First-principles data

Experiment gives CoSi (P213) a Debye temperature of 625 K (single crystal, from elastic constants, from measured low-temperature elastic constants). r²SCAN predicts that epsilon-CoSi has an aggregate compressional wave velocity VP of 7.868 km s⁻¹, a transverse acoustic velocity vT in polycrystalline form of 4.404 km s⁻¹ and a Debye temperature from elastic constants of 665.9 K.